ytterbium orthoarsenate (I4₁/amd), +3% uniaxial strain parallel to [001]; HSE06 hybrid DFT (remark: 4f levels left out); computed bandgap energy: 5.81 eV
CuBa₂O₂F₂ (I4/mmm), at 8 GPa; WC; computed bandgap energy: 0.00 eV
zirconium disulphide (R3̄m); HSE06 hybrid DFT; computed bandgap energy: 1.63 eV [measured: ZrS2 (1T, P-3m1): band gap 1.68 eV]
C₂₀H₄₆N₂O₂Zn₂ (P1̄); DD-PBE0; computed bandgap energy: 7.13 eV
Sc₄FeCo₃ intermetallic (P4/mmm); PBEsol+SOC; computed bandgap energy: 0.00 eV
Ag₆GeSO₈ (I4₁/amd), applied [100]–[001] shear of +1.5%; HSE06 hybrid DFT; computed bandgap energy: 0.79 eV
Ge₅Te₆ (R3̄m), +2% (0001) biaxial strain; rev-vdW-DF2; computed bandgap energy: 0.00 eV
PtNi₂Cd₄ intermetallic (R3̄m); DFT (PBEsol); computed bandgap energy: 0.00 eV
mercury cadmium sulfide Hg₂Cd₅S₇ (I4̄m2); optB88-vdW; computed bandgap energy: 0.43 eV
GaIn₃P₃Sb (Cm), +1.5% uniaxial strain parallel to [010]; HSE06 hybrid DFT; computed bandgap energy: 0.36 eV
vanadyl molybdate (P4/n); mBEEF (remark: doubtful); computed bandgap energy: 0.76 eV [measured: optical gap 0.9 eV (direct allowed extrapolation, lower of two edges, photoacoustic spectroscopy)]
CrCs₄GeBr₁₂ (R3̄m); DFT-LDA; computed bandgap energy: 0.00 eV
Ni₃Sn₄ intermetallic (C2/m), applied [001]–[010] shear of +1.5%; HSE06 hybrid DFT; computed bandgap energy: 0.00 eV [measured: unstrained Ni3Sn4 (C2/m): band gap 0 eV (metallic, no gap)]
CH₄N₂Se (P4̄2₁m), +3% biaxial strain in (001), no Poisson relaxation; HSE06+D3; computed bandgap energy: 4.54 eV
Ag₂MgSiTe₄ (I4̄2m), -1.5% uniaxial strain parallel to [110]; N12; computed bandgap energy: 0.66 eV
Hg₃ZnSTe₃ (R3m); HSE06 hybrid DFT; computed bandgap energy: 0.00 eV
cobalt tin bromide CoSnBr₆ (R3̄); GW (G0W0 from r2SCAN); computed bandgap energy: 1.67 eV
iron gallium sulfide Fe₂Ga₂S₅ (P6₃/mmc); HSE06 hybrid DFT; computed bandgap energy: 2.20 eV
lutetium sesquisulfide (Pnma); r2SCAN+D3(BJ); computed bandgap energy: 0.95 eV [measured: Lu2S3 (R-3c): band gap 3.44 eV (295 K, optical absorption edge)]
Bi2Te3-type In2Te3 (R-3m), at 0.5 GPa; r2SCAN+D3(BJ); computed bandgap energy: 0.00 eV [measured: In2Te3 (F-43m) at ambient pressure: band gap 1.0 eV (298 K)]
Li₂Pb₂STeF₂ (P4mm), fixed Ba₂Li₂STeF₂ cell; B3LYP; computed bandgap energy: 1.96 eV
ZnSb2O6 (C2/m), at 15 GPa; HSE06 hybrid DFT; computed bandgap energy: 2.71 eV [measured: ZnSb2O6 (P42/mnm): optical gap 3.38 eV (the weak onset of a forbidden direct transition, at an unstated temperature, from a Tauc plot, on a single crystal)]
lithium magnesium titanium sulfide Li₂MgTiS₄ (I4̄); HSE06 hybrid DFT; computed bandgap energy: 3.54 eV
indium aluminum oxide In₆Al₂O (Fm3̄m), fixed Y₆Al₂O cell; HSE12s; computed bandgap energy: 0.00 eV